Crystal, Symmetry, System, Theory, Remark, Result, measured
SiSn, Fmmm, "(001) surface, 5.5 Å film, hydrogen-capped", HSE12s, doubtful: this k-mesh is coarse for a metal, CBM depth below vacuum 3.85 eV, -
trigonal BaSbAs, P3m1, "Al incorporated on the As sublattice (AlAs), substituted fraction x = 1/9", PET-OMat-S (machine-learned potential), "doubtful: the cells may differ in a second way, such as a distortion that only some of them made, so their differences needn't come from the stated change", substitution energy 0.14 eV, -
monoclinic Sr6GeN2 (110), C2/m, t_film = 9.5 Å, rev-vdW-DF2, doubtful: it includes the strain energy of another functional's geometry, surface energy σ 0.47 J m-2, -
orthorhombic K2TeI3Br, Fmm2, -, PET-MAD-S 1.6 (machine-learned potential), -, V/N 42.3 Å3/atom, -
cubic Al4AgNi3, Im-3m, -, DFT (PBEsol), -, "near-Fermi-level density of states (DOS, window half-width ≈ 0.4 eV) 0.373 states/eV per atom; mixing energy relative to NiAl and AgAl in the Pm-3m structure 56.50 meV atom⁻¹", -
rutile magnesium fluoride, -, "O incorporated on the F sublattice (OF), 6.25% O-doped", evGW0@r²SCAN, -, theoretical largest energy gap near the Fermi level 7.903 eV; theoretical energy gap between occupied and unoccupied states 7.903 eV, undoped MgF2 (P42/mnm): band gap = 12.4 eV (reflectance)
Ga4NP2Sb, P3m1, "(11-20) surface, 3.8 Å film", SOGGA, -, CBM depth below vacuum 3.56 eV, -
wurtzite indium bismuthide (11-20), -, t_film = 4.7 Å, r2SCAN meta-GGA, -, valence band maximum below the vacuum level 4.76 eV, -
tetragonal Al5Ti2, I4/mmm, "neutral Al-on-Ti antisite (AlTi), 35-atom cell, Ti-rich growth conditions", WC, doubtful: it includes the strain energy of another functional's geometry, formation energy E_f -0.26 eV, -
orthorhombic LiK2As, Cmcm, "neutral vacancy on the As sublattice (VAs), 32-atom supercell, elemental reference states", DFT (PBEsol), doubtful, formation energy E_f 2.88 eV, -
monoclinic Mo3Ti (010), P21/m, t_film = 8.8 Å, DFT (PBEsol), -, "near-Fermi-level density of states (DOS, window half-width ≈ 0.2 eV) 0.860 states/eV per atom", -
monoclinic Nb2AsP, C2, "Bi incorporated on the P sublattice (BiP) (site 2 of 2), substituted fraction x = 1/9", r2SCAN meta-GGA, -, unit cell dimension a 4.854 Å; unit-cell parameter b 11.65 Å; lattice parameter c 7.677 Å; average bond length at the dopant site (6 nearest neighbors) 2.742 Å; atomic volume change ΔΩ/Ω_0 2.195 %, -